Simulation summary

We ran r2SCAN on pyrite-type SiAs2 (Pa-3) (remark: without LO-TO splitting) and found that its highest Γ-point phonon frequency is 317 cm-1.
We ran PET-OMAD-S (machine-learned potential) on MgPtIn intermetallic (F-43m, no. 216) (remark: without LO-TO splitting) and found that its highest Γ-point phonon frequency is 231 cm-1.
We ran GAM on SrIrAs (P63/mmc) (remark: without LO-TO splitting) and found that its highest Γ-point phonon frequency is 199 cm-1.
When Hf2CrIn intermetallic (P4/mmm, no. 123) is calculated with HSE03+SOC (remark: without LO-TO splitting), the highest Γ-point phonon frequency is 232 cm-1.
When Ca2AuBi intermetallic (Fm-3m, no. 225) (-2.25% isotropic strain within the (001) plane) is calculated with r2SCAN (remark: without LO-TO splitting), the highest Γ-point phonon frequency is 187 cm-1.
We ran PBEsol on Be2HgZnSe4 (Cm) (+1.8% shear strain between [100] and [010]) (remark: without LO-TO splitting) and found that its highest Γ-point phonon frequency is 511 cm-1.
Measurements on S (orthorhombic S8, Fddd) at ambient pressure find a highest zone-centre phonon of 470 cm⁻¹ (powder, Raman). When S (Cmme) (at 4 GPa) is calculated with HSE06+D3 (remark: without LO-TO splitting), the highest Γ-point phonon frequency is 787 cm-1.
When Pb2TiS3Se3 (P3m1) (on the lattice of Sn2TiS3Se3) is calculated with r2SCAN+D3(BJ) (remark: without LO-TO splitting), the highest Γ-point phonon frequency is 315 cm-1.
We ran SevenNet-l3i5 (machine-learned potential) on scandium palladium silicide (ScPd2Si2) (I4/mmm, no. 139) (remark: without LO-TO splitting) and found that its highest Γ-point phonon frequency is 501 cm-1.
We ran GFN1-xTB (tight binding) on AsGa4P2Sb (I-42m, no. 121) (remark: without LO-TO splitting) and found that its highest Γ-point phonon frequency is 304 cm-1.
When Ti5Ir intermetallic (Cmmm, no. 65) is calculated with r2SCAN (remark: without LO-TO splitting), the highest Γ-point phonon frequency is 278 cm-1.
When AtCu (F-43m, no. 216) is calculated with HSEsol (remark: without LO-TO splitting), the highest Γ-point phonon frequency is 127 cm-1.
When PtAg3 intermetallic (Pm-3m, no. 221) (at a pressure of 2 GPa) is calculated with LDA (remark: without LO-TO splitting), the highest Γ-point phonon frequency is 202 cm-1.
When cadmium zinc telluride (Cd6ZnTe7) (R3m, no. 160) is calculated with PET-OMat-S (machine-learned potential) (remark: without LO-TO splitting), the highest Γ-point phonon frequency is 171 cm-1.
When C54 TiSi2 (Fddd) is calculated with MACE-MPA-0 (machine-learned potential) (remark: without LO-TO splitting), the highest Γ-point phonon frequency is 375 cm-1.
We ran r2SCAN+D3(BJ) on K2Li2SeTe (P4mm, no. 99) (uniaxially strained by -1.2% along [110]) (remark: without LO-TO splitting) and found that its highest Γ-point phonon frequency is 363 cm-1.